{"compound": "MgCd₅S₄TeSe", "space_group": "No. 8", "method": "HSE06", "average distance d_avg from Te to the 4 nearest atoms [Å]": 2.773, "average distance d_avg from Se to the 4 nearest atoms [Å]": 2.650}
{"compound": "GeAs₂Te₄", "space_group": "No. 166", "system": "+2.4% (0001) biaxial strain", "observed": "unstrained GeAs2Te4 (trigonal, R-3m): a = 4.083, c = 40.38 Å, density = 6.26 g/cm³ (X-ray density)", "method": "r2SCAN+rVV10", "a-axis lattice constant [Å]": 4.184, "unit cell dimension c [Å]": 39.14, "ρ [g cm⁻³]": 6.154, "mean nearest-neighbour distance [Å]": 2.902, "minimum distance from As to its nearest neighbors [Å]": 2.857, "d_max from As to its first coordination shell [Å]": 3.024}
{"compound": "YTiSe", "space_group": "No. 129", "method": "PBEsol", "magnetic moment [μB per atom]": 0.18}
{"compound": "CaFeOS", "space_group": "P21", "system": "-1.2% biaxial strain in the (100) plane", "observed": "unstrained CaFeOS (P63mc): volume = 17.29 Å³/atom (293 K, diffraction)", "method": "PBEsol", "volume per atom [A^3/atom]": 16.4}
{"compound": "LiAgAl₂S₄", "space_group": "No. 121", "method": "PBEsol", "static dielectric constant ε_0": 7.6}
{"compound": "MoGeSi", "space_group": "P-62m", "method": "PET-OMat-S (machine-learned potential)", "remark": "without LO-TO splitting", "highest-frequency Γ mode without LO–TO splitting [cm⁻¹]": 386}
{"compound": "Ba2Al3Si", "space_group": "P-6m2", "method": "r2SCAN", "remark": "doubtful", "c-axis electron-phonon resistivity at 300 K [μΩ·cm]": 676.6}
{"compound": "Ga₄BrCl₃", "space_group": "No. 8", "method": "rVV10", "compression modulus [GPa]": 18}
{"compound": "PtSeTe", "space_group": "No. 164", "system": "-2.25% uniaxial deformation along [11̄00]", "method": "HSE06+D3(BJ)", "remark": "without LO-TO splitting", "highest-frequency Γ mode without LO–TO splitting [cm⁻¹]": 232}
{"compound": "Sr₄S₃Se", "space_group": "No. 221", "method": "PBEsol", "static dielectric constant ε_0": 11.8}
{"compound": "IrPt3Sn8", "space_group": "Pm-3m", "method": "r2SCAN", "maximum zone-centre vibrational frequency of the computational cell [cm⁻¹]": 187.4}
{"compound": "InGa₅P₃As₃", "space_group": "No. 156", "method": "rSCAN", "calculated E_g [eV]": 0.65}
{"compound": "RbLiTeCl₆", "space_group": "No. 149", "method": "HSE06", "effective mass of electrons [m0]": 1.65}
{"compound": "SrWO₄", "space_group": "No. 88", "system": "keeping the BaWO₄ lattice", "method": "HLE17", "calculated E_g^dir [eV]": 4.568}
{"compound": "CaRhCu₄", "space_group": "No. 216", "method": "MS2", "mean density of states in a window of roughly ±0.2 eV centred on E_F [states/eV per atom]": 0.400}
{"compound": "MgAl", "space_group": "No. 63", "method": "PBEsol", "volume per atom [A^3/atom]": 19.3}
{"compound": "RbScSnBr₆", "space_group": "No. 149", "method": "r2SCAN", "remark": "doubtful", "effective mass of electrons [m0]": 8.26}
{"compound": "SrZnGaGe₂", "space_group": "No. 119", "method": "PBEsol", "ΔH_f [eV per atom]": -0.35}
{"compound": "VZr₂Se₆", "space_group": "No. 162", "method": "HSE06+D3(BJ)", "remark": "doubtful: the run may have ended in a false, metastable or unconverged electronic or spin state", "calculated E_g [eV]": 0.00}
{"compound": "TiAlO₃", "space_group": "No. 148", "method": "PBEsol", "volume per atom [A^3/atom]": 9.5}
{"compound": "VW₂CN₂", "space_group": "No. 5", "method": "HSE06", "mean density of states in a window of roughly ±0.2 eV centred on E_F [states/eV per atom]": 0.280, "Hill-averaged shear modulus G_H [GPa]": 291.9, "Hill Young's modulus E_H [GPa]": 708.2, "Poisson's ratio (Hill)": 0.213, "v_L (polycrystal) [km/s]": 7.768, "transverse sound velocity v_t of the polycrystalline aggregate [km/s]": 4.691}
{"compound": "CuPt-type InAlP₂", "system": "-2% (0001) biaxial strain", "observed": "In0.5Al0.5P (zincblende random alloy, F-43m): smallest direct gap = 2.6 eV (film, low-temperature optical absorption)", "method": "r2SCAN", "calculated E_g [eV]": 1.44}
{"compound": "Tl₂SnZn₂Te₄", "space_group": "No. 12", "method": "PET-MAD-S 1.6 (machine-learned potential)", "compression modulus [GPa]": 22}
{"compound": "CsBiS2", "space_group": "R3m", "method": "PBEsol", "orientationally averaged effective hole mass (harmonic average) [m0]": 1.392, "Hill-averaged shear modulus G_H [GPa]": 20.83, "Hill Young's modulus E_H [GPa]": 53.30, "elastic stiffness coefficient c11 [GPa]": 65.40, "elastic stiffness coefficient c12 [GPa]": 26.06}
{"compound": "rock-salt GaAs", "space_group": "No. 225", "observed": "GaAs (F-43m): volume = 22.59 Å³/atom (diffraction)", "method": "PET-MAD-S 1.6 (machine-learned potential)", "volume per atom [A^3/atom]": 18.9}
{"compound": "NbAu₃", "space_group": "No. 59", "method": "AM05", "remark": "doubtful: it includes the strain energy of another functional's geometry", "ΔH_f [eV per atom]": -0.10}
{"compound": "K₂HfI₆", "space_group": "No. 148", "method": "rVV10", "calculated E_g [eV]": 2.06}
{"compound": "Cd3Zn2Sn", "space_group": "P4/mmm", "method": "SOGGA", "volume per atom [A^3/atom]": 19.5}
{"compound": "RaSrBr₄", "space_group": "No. 166", "system": "+1% (0001) biaxial strain", "method": "LDA", "calculated E_g [eV]": 3.69}
{"compound": "Sn₂GeSi", "space_group": "No. 25", "method": "GFN1-xTB (tight binding)", "volume per atom [A^3/atom]": 27.6}
{"compound": "ZrTiZnN", "space_group": "P2/m", "method": "optPBE-vdW", "ΔH_f [eV per atom]": -1.02}
{"compound": "BaSrSi8O18", "space_group": "P312", "method": "HSE06", "calculated E_g [eV]": 6.25}